Benchmark for CrCl2 (Pnnm)

Formation energy
- lab: -94.56 kcal/mol, or -1.367 eV/atom (formation enthalpy, 298 K)
- lab: -94.5 kcal/mol, or -1.37 eV/atom (formation enthalpy, orthorhombic, 298 K)
- lab: -395.4 kJ/mol, or -1.366 eV/atom (formation enthalpy, orthorhombic, 298 K)
- lab: -97 kcal/mol, or -1.4 eV/atom (formation enthalpy, 298 K)
- calculated, r2SCANh: -1.537 eV/atom
- calculated, DFT (LDA): -0.971 eV/atom
- calculated, DFT (r2SCAN): -1.404 eV/atom
- calculated, rVV10: -1.109 eV/atom
- calculated, vdW-DF3-opt2: -1.093 eV/atom
- calculated, PBE0: -1.479 eV/atom
- calculated, DFT (PBEsol): -0.93 eV/atom
- calculated, vdW-DF-cx: -1.053 eV/atom
- calculated, PET-OMATPES (a learned potential that was trained on r2SCAN), at its own relaxed structure and not DFT's: -1.473 eV/atom
- calculated, PBE+U: -1.463 eV/atom
- calculated, optB86b-vdW: -1.113 eV/atom
- calculated, hybrid DFT (HSE06): -1.475 eV/atom
- calculated, B3LYP: -1.508 eV/atom
- calculated, DFT (PBE): -0.985 eV/atom

Volume
- lab: 23.00 Å³/atom (diffraction)
- calculated, vdW-DF-cx: 21.74 Å³/atom
- calculated, PET-OMat (a learned potential that was trained on PBE), at its own relaxed structure and not DFT's: 25.26 Å³/atom
- calculated, PBE0: 24.98 Å³/atom
- calculated, MACE-MPA-0 (a learned potential that was trained on PBE), at its own relaxed structure and not DFT's: 26.27 Å³/atom
- calculated, AM05: 24.42 Å³/atom
- calculated, DFT (PBE): 25.58 Å³/atom
- calculated, DFT (PBEsol): 21.54 Å³/atom
- calculated, DFT (r2SCAN): 23.19 Å³/atom
- calculated, r2SCAN+U: 23.47 Å³/atom
- calculated, B3LYP: 28.17 Å³/atom
- calculated, hybrid DFT (HSE06): 25.11 Å³/atom
- calculated, DFT (LDA): 19.23 Å³/atom
- calculated, r2SCANh: 23.38 Å³/atom
- calculated, HSEsol: 22.8 Å³/atom

Curie-Weiss temperature
- lab: -149 K (magnetic susceptibility)
- calculated, r2SCAN+U: -5.1 K

Cohesive energy
- lab: 3.58 eV per atom (heats of formation)
- calculated, RPA, on the r2SCAN+U structure: 3.31 eV/atom
- calculated, DFT (r2SCAN): 3.43 eV/atom
- calculated, DFT (PBE): 3.31 eV/atom
- calculated, r2SCAN+rVV10: 3.57 eV/atom

Density
- lab: 2.9 g/cm³ (298 K)
- lab: 2.93 g/cm³
- lab: 2878 kg/m³, or 2.878 g/cm³ (298 K)
- lab: 2.88 g/cm³ (298 K)
- calculated, DFT (PBE): 2.66 g/cm³
- calculated, r2SCAN+U: 2.9 g/cm³
- calculated, r2SCAN+rVV10: 3.07 g/cm³
- calculated, DFT (r2SCAN): 2.93 g/cm³
- calculated, r2SCAN+U+rVV10: 3.03 g/cm³